Simulation summary

ordered Sn0.25Si0.25Ge0.5 in Cm, monoclinic (+2% equibiaxial strain in (001), other strain components zero) was studied in WC, where its theoretical band gap equals 0.00 eV.
ordered W0.25Mo0.75S2 in P-6m2, hexagonal (ε_[11-20] = -1.5%, uniaxial) was studied in GFN1-xTB (tight binding) (remark: doubtful: it relaxed to a cell whose proportions differ from the given one's by over 8%), where its theoretical band gap equals 0.79 eV.
Within PBEsol, MgHfTa2O8 in P2, monoclinic is found to have a theoretical band gap of 3.98 eV.
Within HSE06+D3(BJ), elpasolite Cs2LiYCl6 is found to have a theoretical band gap of 6.38 eV. Experiment gives it a band gap of 7.5 eV (estimate from optical spectroscopy).
Within HSE06, CdHgSe2 in P-4m2 is found to have a theoretical band gap of 0.57 eV.
Ge2SbInTe5 in P3m1, trigonal (biaxial ε∥ = -2.4%, (0001) plane) was studied in rVV10, where its theoretical band gap equals 0.00 eV.
Within PBE, α-Hg3S2Cl2 is found to have a theoretical band gap of 1.95 eV. When Hg3S2Cl2 (I213) is measured, the optical gap is 3.2 eV.
Within HSE06, AlBNP in P3m1, trigonal (fixed GaBNP cell) is found to have a theoretical band gap of 2.02 eV.
paraelectric LiTaO3 (ε_[1-100] = -2.25%, uniaxial) was studied in PBEsol, where its theoretical band gap equals 3.28 eV. Experiment gives unstrained LiTaO3 (R3c) a band gap of 4.5 eV (UV absorption edge).
ordered HgCl0.5I0.5 in I4mm, tetragonal was studied in LDA (VWN), where its theoretical band gap equals 1.60 eV.
Within PBE0, ordered YIn0.5Al0.5N2 in P3m1, trigonal is found to have a theoretical band gap of 2.81 eV.
InGaN2 in Pmc21 (-1.5% uniaxial strain along [010]) was studied in HSE06@PBE, where its theoretical band gap equals 1.64 eV. Experiment gives In0.5Ga0.5N (alloy, wurtzite, P63mc) a band gap of 1.75 eV (film, 295 K, optical absorption).
Within r2SCAN, ordered Hg0.5Zn0.5S in P63mc, hexagonal ([1-100], [0001] shear strain component = +2.25%) is found to have a theoretical band gap of 0.81 eV.
Within LDA, ordered Ga0.5Al1.5O3 in R-3, rhombohedral (+2% equibiaxial strain in (0001), other strain components zero) is found to have a theoretical band gap of 4.41 eV. In experiments on Ga0.5Al1.5O3 (alloy, R-3c), the band gap is 7.88 eV (film, XPS energy-loss onset).
Within GLLB-SC, RbAgO in I4/mmm, tetragonal (fixed CsAgO cell) is found to have a theoretical band gap of 3.74 eV.
TiMo2NbCo8 in P3m1, trigonal was studied in PBEsol, where its theoretical band gap equals 0.00 eV.
Within GW (G0W0 from PBE), wurtzite SiC (wurtzite-type initial configuration) is found to have a theoretical band gap of 3.17 eV. When it is measured, the band gap is 3.2 eV (2H).
ScInGaN3 in P3m1, trigonal (ε_[1-100] = +1.5%, uniaxial) was studied in MS2, where its theoretical band gap equals 0.79 eV.
Within GW (G0W0 from PBE), ScCu2GaO4 in P-3m1, trigonal (fixed ScCu2InO4 cell) is found to have a theoretical band gap of 1.34 eV.
Si2Sb2O in Cmc21, orthorhombic was studied in HSE06@PBE (remark: doubtful: the step to a band edge, which was taken from another method's bands, may not hold here), where its theoretical band gap equals 0.48 eV.
Within LDA, Sn2BiTaO6 in Pmm2 is found to have a theoretical band gap of 1.51 eV.
Cu2ScAlO4 in C2/m, monoclinic (ε_[010] = +1%, uniaxial) was studied in PBE, where its theoretical band gap equals 2.04 eV.
Within optB86b-vdW, ordered Sn2.25Si0.75O4 in C222, orthorhombic is found to have a theoretical band gap of 1.30 eV.
ordered MgS0.5Se0.5 in P3m1, trigonal (under an applied pressure of 4 GPa) was studied in PBEsol, where its theoretical band gap equals 3.06 eV.